Calculated properties

MgZn2Cl6 [C2/m] was studied in HSE06+D3(BJ), where its theoretical VBM–CBM gap equals 5.95 eV.
Sr4BaS5 [I4/mmm] was studied in r2SCAN (remark: without LO-TO splitting), where its highest phonon wavenumber at q = 0 (without LO–TO splitting) equals 267 cm^-1.
In$_{7}$NP$_{3}$As$_{3}$ [#160] was studied in PET-OMat-S+D3(BJ) (machine-learned potential), where its lowest optical phonon frequency at Γ (imaginary shown as negative) equals 25.57 cm^-1.
LiGeNO [#59] was studied in LDA (remark: doubtful: it includes the strain energy of another functional's geometry), where its enthalpy of formation equals -1.36 eV per atom.
MnAl [Pm-3m] (+2% biaxial strain in the (111) plane) was studied in HSE06, where its lowest optical phonon frequency at Γ (imaginary shown as negative) equals 258.7 cm^-1.
ordered AuGaS$_{1.5}$Se$_{0.5}$ [#5] was studied in r2SCAN+rVV10 (remark: doubtful: it includes the strain energy of another functional's geometry), where its enthalpy of formation equals -0.47 eV per atom.
ordered Ga$_{0.625}$Al$_{0.375}$P [#156] was studied in PET-OMat-S (machine-learned potential), where its enthalpy of formation equals -0.49 eV per atom.
AuAsO4 [C2/c] was studied in N12-SX, where its theoretical VBM–CBM gap equals 3.90 eV.
intermetallic ZrAuAl [#216] was studied in DD-r2SCANH, where its theoretical lowest direct band-gap energy E$_{dir}$ equals 0.889 eV.
Within HSE03, Cr3Si-type Nb$_{3}$Pt is found to have a cell volume per atom of 17.1 Å³ per atom. Experiment gives it a volume of 17.13 Å³/atom (diffraction).
cadmium zinc telluride (Cd$_{2}$ZnTe$_{3}$) [#156] was studied in PET-MAD-S 1.6 (machine-learned potential), where its lattice thermal conductivity (κ$_{xx}$ + κ$_{yy}$ + κ$_{zz}$)/3 at room temperature equals 4.668 W/m·K, its κ$_{L}$ (⊥ c, 300 K) equals 4.886 W/m·K, its c-axis lattice thermal conductivity at room temperature equals 4.234 W/m·K and its orientation-averaged phonon thermal conductivity at room temperature for isotopically pure material equals 4.754 W/m·K.
Ga$_{2}$Al$_{2}$B$_{2}$Sb$_{5}$P [#5] was studied in MACE-MPA-0 (machine-learned potential), where its enthalpy of formation equals 0.07 eV per atom.
Within PBEsol, Si$_{3}$Ge$_{2}$Sn [#119] (-3.6% uniaxial strain along [001]) is found to have a theoretical VBM–CBM gap of 0.00 eV.
francium bismuth bromide (FrBiBr$_{6}$) [#148] (+0.75% biaxial strain in the (11-20) plane) was studied in mBEEF, where its total energy per atom referenced to zero strain equals 0.014 meV/atom and its average in-plane stress (tensile positive) equals 0.112 GPa.
Within MACE-MPA-0 (machine-learned potential), In4As3Sb [R3m] (remark: without LO-TO splitting) is found to have a highest phonon wavenumber at q = 0 (without LO–TO splitting) of 206 cm^-1.
Within r2SCAN, GdTeF [#129] is found to have a lowest optical phonon frequency at Γ (imaginary shown as negative) of 68.97 cm^-1.
GaSbSeTe$_{2}$ [#12] was studied in rVV10, where its cell volume per atom equals 31.9 Å³ per atom.
Within r2SCAN, ordered Cs$_{0.25}$Rb$_{0.5}$K$_{0.25}$H [#123] (-1.5% biaxial strain in the (001) plane) is found to have a cell volume per atom of 27.0 Å³ per atom.
InGaBAlP4 [Pm] was studied in RS-DDH, where its theoretical lowest direct band-gap energy E$_{dir}$ equals 1.135 eV.
Within PET-MAD-S 1.6 (machine-learned potential), Ga$_{7}$P$_{2}$As$_{3}$Sb$_{2}$ [#160] (on the lattice of In7P2As3Sb2) is found to have a lowest optical phonon frequency at Γ (imaginary shown as negative) of 32.53 cm^-1.
Within PBEsol, intermetallic SrHg$_{3}$Ga [#107] (+0.75% uniaxial strain along [100]) is found to have a theoretical VBM–CBM gap of 0.00 eV.
Within HSE06, yttrium zirconium nitride (YZrN$_{2}$) [#166] (remark: doubtful: it includes the strain energy of another functional's geometry) is found to have an enthalpy of formation of -1.87 eV per atom.
Within r2SCAN, lithium tin fluoride (Li$_{2}$SnF$_{6}$) [#162] (remark: without LO-TO splitting) is found to have a highest phonon wavenumber at q = 0 (without LO–TO splitting) of 572 cm^-1.
ruthenium zirconium nitride (Ru$_{2}$ZrN) [#65] was studied in rMS-RPBEl (remark: doubtful), where its average Fermi velocity equals 3.610 10⁵ m/s.
aluminum telluride (AlTe) [#160] (at 4 GPa) was studied in rev-vdW-DF2 (remark: doubtful), where its c-axis lattice thermal conductivity at room temperature equals 5.334 W/m·K.
Within r2SCAN+D4, CsLiTeCl$_{6}$ [#149] is found to have a cell volume per atom of 32.9 Å³ per atom.
Within PBEsol, Ba$_{2}$Ag$_{2}$S$_{2}$Se [#12] is found to have an enthalpy of formation of -1.22 eV per atom.
Cs4Pt2S2TeSe [Cm] (at 4 GPa) was studied in PBEsol, where its theoretical lowest direct band-gap energy E$_{dir}$ equals 1.157 eV.
Within HSE06+D3(BJ), trigonal Se [P3121] is found to have a theoretical lowest direct band-gap energy E$_{dir}$ of 1.811 eV. In the lab, Se (P3121) shows a smallest direct gap of 1.95 eV (at an unstated temperature).
intermetallic Sc$_{2}$HfCu$_{2}$ [#164] was studied in PET-MAD-S 1.6 (machine-learned potential), where its VRH shear modulus G equals 26.98 GPa, its Young's modulus (Voigt–Reuss–Hill average) equals 73.11 GPa, its stiffness matrix element C11 equals 118.8 GPa, its stiffness matrix element C12 equals 79.62 GPa, its stiffness matrix element C13 equals 60.39 GPa and its stiffness matrix element C33 equals 119.9 GPa.
Within PBEsol, intermetallic Y$_{2}$PdRh [#123] is found to have a lowest optical phonon frequency at Γ (imaginary shown as negative) of 87.67 cm^-1, a phonon-limited in-plane resistivity ρ$_{ab}$ at room temperature of 11.42 μΩ cm, a c-axis resistivity due to electron-phonon scattering at room temperature of 10.27 μΩ cm, a λ$_{ep}$ of 0.272 and a mean free path of electrons at room temperature of 11.15 nm.
Within PBEsol, ordered Sn$_{0.5}$Ge$_{1.5}$C [#156] (at 5 GPa) (remark: without LO-TO splitting) is found to have a highest phonon wavenumber at q = 0 (without LO–TO splitting) of 667 cm^-1.